Computed values

a (010)-oriented RhSr2BaO5 surface (Immm, orthorhombic) (8.9 Å thin film) was studied in r²SCAN+D3(BJ)-ATM, where its WF equals 3.78 eV.

The neutral titanium vacancy (V_Ti) (site 3 of 3) in ordered Hf0.5Ti1.5CSi (Pm, monoclinic) (cell size N_atoms = 32) was studied in rev-vdW-DF2, where its average DOS within approximately ±0.4 eV of the Fermi level equals 0.445 states/eV per atom.

a (100)-oriented VTi4Ge3 surface (I4/mcm, tetragonal) (9.9 Å thin film) was studied in GGA-PBEsol, where its specific surface energy equals 2.42 J/m2.

Within r²SCAN, a (101)-oriented Ru4MoTi5 surface (P4/mmm, tetragonal) (12.0 Å thin film) is found to have a nearest-neighbor distance averaged over all atoms of 2.562 Å, a slab thickness d between the centres of the outermost atoms of 11.21 Å and a min. internuclear distance of 2.431 Å.

a (10-10)-oriented TiTl2LiCl6 surface (P-3m1, trigonal) (17.8 Å thin film) was studied in r²SCAN, where its highest spin moment of any atom equals 0.850 μB.

Within optPBE-vdW, a (101)-oriented GaTi3N surface (P4/mbm, tetragonal) (13.5 Å thin film) (remark: doubtful: it includes the strain energy of another functional's geometry) is found to have a specific surface energy of 2.30 J/m2.

a (11-20)-oriented ScKO2 surface (P63/mmc, hexagonal) (6.4 Å thin film) was studied in GGA-PBEsol, where its VBM depth below vacuum equals 3.64 eV.

Experimentally, GeCu2O4 (I41/amd) has an ordered moment of 0.89 μB (for Cu, roughly, at 2 K, by neutron diffraction, on a powder). Within DFT-LDA, GeCu2O4 (Fddd, orthorhombic) (remark: not the ground state) is found to have an average DOS within approximately ±0.4 eV of the Fermi level of 0.498 states/eV per atom, a spin polarisation of the electronic states near the Fermi level of -0.11 % and a highest spin moment of any atom of 0.046 μB.

Within DFT-LDA, calcium substituting for magnesium (Ca_Mg) (4-fold site) in magnesium orthosilicate (Cmc21, orthorhombic) (1/12 substitution) (remark: doubtful: it includes the strain energy of another functional's geometry) is found to have a ΔE_sub of -0.61 eV.

Neutral antisite molybdenum on the vanadium sublattice (Mo_V) in MoVF6 (R-3, rhombohedral) (cell size N_atoms = 32) was studied in HSE (remark: doubtful: two programs disagree under PBEsol), where its calculated largest Eg near the Fermi energy equals 1.997 eV and its total spin magnetic moment of the cell equals 21 μB.

Bi2Ba9AsO3 (P-3m1, trigonal) was studied in SCAN+rVV10, where its average DOS within approximately ±0.4 eV of the Fermi level equals 0.529 states/eV per atom.

Within mBEEF, a (110)-oriented AlPdCoSc surface (F-43m, cubic) (8.7 Å thin film) is found to have a magnetization M of 0.27 Bohr magnetons per atom.